{"compound": "Cu4Co3Ta3", "space_group": "P3m1, No. 156", "method": "PET-OMat-S (machine-learned potential)", "bulk modulus K [GPa]": 155}
{"compound": "Sn4AlLi3La2", "space_group": "P-4m2, No. 115", "method": "HSE06", "remark": "doubtful: it includes the strain energy of another functional's geometry", "E_form [eV/atom]": -0.66}
{"compound": "PtRhSr2Si2", "space_group": "P-4m2, No. 115", "method": "SCAN", "DOS near EF (about ±0.2 eV) [states/eV per atom]": 0.340}
{"compound": "HoIn2O4Cl", "space_group": "P4/mmm", "method": "PBEsol", "net magnetization [Bohr magnetons per atom]": 0.52}
{"compound": "V2CuO6", "space_group": "P-1, No. 2", "system": "uniaxially strained by -2% along [001]", "method": "HISS", "remark": "doubtful", "hole conductivity effective mass (directional harmonic mean) [mₑ]": 2.775}
{"compound": "O", "space_group": "P41212, No. 92", "method": "LDA", "largest atomic spin magnetic moment [μB]": 0.570}
{"compound": "wurtzite ZnTe", "system": "uniaxially strained by +1% along [11-20]", "method": "AM05", "mean atomic volume [Å³/atom]": 28.4, "expt.": "unstrained ZnTe (P63mc): volume = 27.59 Å³/atom (diffraction)"}
{"compound": "orthorhombic BeSiN2", "space_group": "Pna21", "system": "-0.8% uniaxial strain along [010]", "method": "PBEsol", "total (electronic + ionic) dielectric constant": 8.7}